Calculated properties

When rock-salt BaS (Fm-3m, cubic) ((001) biaxial strain, ε = +1%) is calculated with SevenNet-l3i5 (machine-learned potential), the mean atomic volume is 34.2 Å³/atom. In the lab, unstrained BaS (Fm-3m) shows a volume of 32.58 Å³/atom (diffraction).

When D03 TaW3 is calculated with SevenNet-0 (machine-learned potential), the mean atomic volume is 16.6 Å³/atom.

We ran GGA-PBEsol on LaThW2B8 (lanthanum thorium tungsten boride) (Amm2, orthorhombic) and found that its mean atomic volume is 11.2 Å³/atom.

When ordered Sn0.5Ge0.5 (P63mc, hexagonal) is calculated with GGA-PBE, the mean atomic volume is 29.9 Å³/atom.

We ran PBE+U on Sr3Nb2CrO9 (strontium niobium chromium oxide) (P-3m1, trigonal) and found that its mean atomic volume is 13.1 Å³/atom.

When SnSi5C6 (P3m1, trigonal) (at p = 10 GPa) is calculated with GFN1-xTB (tight binding), the mean atomic volume is 11.1 Å³/atom.

When rutile MgF2 (P42/mnm, tetragonal) ((001) biaxial strain, ε = -1.2%) is calculated with PET-OMAD-S (machine-learned potential), the mean atomic volume is 10.8 Å³/atom. As measured, unstrained MgF2 (P42/mnm) has a volume of 10.87 Å³/atom (diffraction).

When W2MoN3 (tungsten molybdenum nitride) (P3m1, trigonal) ((0001) biaxial strain, ε = +2%) is calculated with PET-MAD-S 1.6 (machine-learned potential), the mean atomic volume is 12.1 Å³/atom.

When Zr2Mo2InTe8 (zirconium molybdenum indium telluride) (Imm2, orthorhombic) ((001) biaxial strain, ε = -0.5%) is calculated with GGA-PBE, the mean atomic volume is 28.9 Å³/atom.

When PbSe2O5 (P21/c, monoclinic) (uniaxial strain ε = -1% along [010]) is calculated with MACE-MPA-0 (machine-learned potential), the mean atomic volume is 17.7 Å³/atom. As measured, unstrained PbSe2O5 (P21/c) has a volume of 15.58 Å³/atom (295 K, diffraction).

We ran PBE+D3(BJ) on Pt3S2Se4 (P-3m1) (-1.5% uniaxial strain along [11-20]) and found that its mean atomic volume is 18.9 Å³/atom.

When TaHg3 intermetallic (Pm-3m, cubic) is calculated with GGA-PBE, the mean atomic volume is 20.4 Å³/atom.

We ran GGA-PBE on Nb2Mo2Se5S (Pm) (+0.8% biaxial strain in the (001) plane) and found that its mean atomic volume is 19.8 Å³/atom.

We ran GGA-PBE on Mn3RuGe4 (manganese ruthenium germanide) (R3, rhombohedral) (at p = 4 GPa) and found that its mean atomic volume is 13.6 Å³/atom.

When Ga5AlN6 (gallium aluminum nitride) (Cm, monoclinic) ((001) biaxial strain, ε = -1.5%) is calculated with GGA-PBE, the mean atomic volume is 11.3 Å³/atom.

We ran GGA-PBE on Ho2NiGa12 (P4/nbm) and found that its mean atomic volume is 18.4 Å³/atom.

We ran PET-OMat-S (machine-learned potential) on GeSi5 (Imm2, orthorhombic) (at p = 2 GPa) and found that its mean atomic volume is 20.4 Å³/atom.

When ordered Sn0.5Ge0.5Se2 (P-3m1, trigonal) (uniaxial strain ε = -2.4% along [0001]) is calculated with rev-vdW-DF2, the mean atomic volume is 24.0 Å³/atom.

We ran PET-MAD-S 1.6 (machine-learned potential) on Al6P2As3Sb (Cm, monoclinic) (uniaxial strain ε = +0.8% along [001]) and found that its mean atomic volume is 23.3 Å³/atom.

We ran GGA-PBE on Sc2AlN3 (scandium aluminum nitride) (P-3m1, trigonal) and found that its mean atomic volume is 10.5 Å³/atom.

We ran GGA-PBEsol on Au4NiIn2Sn intermetallic (Pmm2, orthorhombic) and found that its mean atomic volume is 19.1 Å³/atom.

We ran GGA-PBE on V6PtSi (vanadium platinum silicide) (Pm-3, cubic) ((001) biaxial strain, ε = -0.75%) and found that its mean atomic volume is 13.4 Å³/atom.

We ran GGA-PBE on TaNb2HfC3 (R3m) and found that its mean atomic volume is 12.9 Å³/atom.

We ran MACE-MPA-0 (machine-learned potential) on MnO2 (manganese oxide) (P42nm, tetragonal) (at p = 12 GPa) and found that its mean atomic volume is 9.2 Å³/atom. When MnO2 (P42/mnm) at ambient pressure is measured, the volume is 9.25 Å³/atom (diffraction).

When TiCl4 (titanium chloride) (P2/c, monoclinic) is calculated with PBE+D3(BJ), the mean atomic volume is 24.8 Å³/atom. Experiment gives TiCl4 (P21/c) a volume of 29.62 Å³/atom (150 K, diffraction).

When benitoite-type BaTiSi3O9 ((10-10) biaxial strain, ε = -1%) is calculated with GGA-PBEsol, the mean atomic volume is 13.4 Å³/atom. In experiments on unstrained BaTiSi3O9 (P-6c2), the volume is 13.31 Å³/atom (diffraction).

When MgVAsO6 (Cm, monoclinic) (at p = 3 GPa) is calculated with PET-OMAD-S (machine-learned potential), the mean atomic volume is 10.5 Å³/atom.

When ordered Si0.5Ge0.25Sn0.25 (R3m, rhombohedral) (uniaxial strain ε = -1% along [0001]) is calculated with GGA-PBE, the mean atomic volume is 24.7 Å³/atom.

When MoSn2S6 (molybdenum tin sulfide) (C2/m, monoclinic) (uniaxial strain ε = +1% along [100]) is calculated with rev-vdW-DF2, the mean atomic volume is 21.5 Å³/atom.

We ran LDA on Mg2ZnO3 (magnesium zinc oxide) (P3m1, trigonal) (P3m1-ordered, unlike-pair fraction 33%) and found that its mean atomic volume is 11.5 Å³/atom.

We ran MACE-MPA-0 (machine-learned potential) on Tl2Cu2SnS4 (thallium copper tin sulfide) (Ibam, orthorhombic) and found that its mean atomic volume is 23.9 Å³/atom. When it is measured, the volume is 22.58 Å³/atom (175 K, diffraction).

When ordered AgCoAl0.5Ga0.5O3 (Pmm2, orthorhombic) ((001) biaxial strain, ε = -1.2%) is calculated with GGA-PBE (remark: not the ground state), the mean atomic volume is 11.5 Å³/atom.